Computed values

## GaC in P63/mmc, on the lattice of NbC
PET-OMAD-S (machine-learned potential) results
min. optical phonon freq. at Γ (imag. as negative): -27.68 cm^-1

## TaHfC₂ in #123
WC results
density of states within about 0.2 eV of the Fermi energy: 0.268 states/eV per atom
Fermi velocity averaged over the Fermi surface: 7.965 10⁵ m/s

## ZrSe in #194
DFT-r2SCAN results
ΔHf: -1.46 eV per atom

## Zn₃CdMgS₅ in #160
PET-OMat-S (machine-learned potential) results
ΔHf: -0.88 eV per atom

## AlGaMn₄B₄ in #12
revPBE results
computed VBM–CBM gap: 0.00 eV

## SnW2MoS8 in P3m1, -1% uniaxial strain along [11-20]
optB88-vdW results
density of states within about 0.4 eV of the Fermi energy: 0.073 states/eV per atom

## Ti₂SrBaO₆ in #225
DFT-PBEsol results
average electron effective mass: 0.55 m_0

## PbSi3C2Ge2 in P3m1
DFT (LDA) results
density of states within about 0.2 eV of the Fermi energy: 0.206 states/eV per atom

## Ge2Bi2SeSTe3 in Cm, at 4 GPa
MACE-MPA-0 (machine-learned potential) results
cell volume per atom: 27.8 A^3/atom

## Ga₂Mo₂HfSc in #38
PET-OMAD-S (machine-learned potential) results
bulk modulus K: 137 GPa

## Cu₂Li in #191
DFT-PBE results
cell volume per atom: 12.6 A^3/atom

## CsCl-type RuZr
DFT-PBEsol results
elastic stiffness coefficient c44: 68.35 GPa
melting temperature: 2290 K
Voigt-Reuss-Hill Poisson ratio ν_VRH: 0.313
polycrystalline longitudinal sound velocity: 5.757 km s⁻¹
S-wave velocity of the polycrystalline material: 3.004 km s⁻¹
Debye temperature ΘD from the average sound velocity: 390.0 K
observed: melting point 2403 K

## Ge₂ZnO₃ in #99
HSE06@PBE results
computed VBM–CBM gap: 1.98 eV

## CrSb₂ in #34, [010] axis strained uniaxially by -1.2%
DFT-PBEsol results
density of states within about 0.4 eV of the Fermi energy: 0.368 states/eV per atom
maximum local spin moment: 2.452 μ_B
energy relative to the unstrained structure: 1.429 meV atom⁻¹
uniaxial stress (+ tensile, − compressive): -1.739 GPa
observed: unstrained CrSb2 (marcasite, Pnnm): ordered moment 1.94 μB (for Cr, neutron diffraction)

## Mn₂PCl in #99
rev-vdW-DF2 results
maximum local spin moment: 3.350 μ_B

## rutile IrO₂, [001] axis strained uniaxially by -2%
PET-OMAD-S (machine-learned potential) results
remark: without LO-TO splitting
highest optical phonon frequency at Γ: 776 cm^-1
observed: unstrained IrO2 (rutile, P42/mnm): highest zone-centre phonon 752 cm⁻¹ (A1g, highest of Raman-active modes only, Raman scattering)